DFT results

fluorite-type NiSi2, +3% (111) biaxial strain
functional: CHGNet 0.3.0 (machine-learned potential)
volume per atom: 13.2 Å³ per atom
experimental value: unstrained NiSi2 (Fm-3m): volume 13.17 Å³/atom (diffraction)

Zr2Rh4AlSb (space group R-3m), +2% biaxial strain in the (0001) plane
functional: GGA-PBE
density of states within about 0.2 eV of the Fermi energy: 0.493 states/eV per atom

CoNiAs2 (space group P-3m1)
functional: PET-MAD-S 1.6 (machine-learned potential)
remark: without LO-TO splitting
ω_max(Γ): 309 cm^-1

rhombohedral Zr6NbN7 (space group R-3m)
functional: GGA-PBEsol
enthalpy of formation: -1.86 eV/atom

GeSb2Te4, free-standing 2D crystal
functional: HSE06@PBE
remark: doubtful
ionization potential: 5.13 eV

orthorhombic ordered Si0.5Ge0.5 (space group Imm2), (010) in-plane biaxial strain of +1%, no out-of-plane cell relaxation
functional: vdW-DF2
average electron effective mass: 0.24 m_e

orthorhombic CsLaAl2Ge2 (space group Pmm2)
functional: GGA-PBE
lattice parameter a: 4.354 Å
unit-cell edge length b: 5.020 Å
unit-cell edge length c: 7.691 Å
mass density: 4.654 g/cm³
average nearest-neighbor distance ⟨dNN⟩: 2.821 Å
shortest Al–neighbor distance in the first coordination shell: 2.440 Å

CoTe2, sheet, +2% biaxial strain in its plane
functional: GGA-PBE
average nearest-neighbor distance ⟨dNN⟩: 2.561 Å
thickness between the outermost atoms: 2.831 Å
shortest Te–neighbor distance in the first coordination shell: 2.561 Å
first-shell Te bond distance (max.): 2.561 Å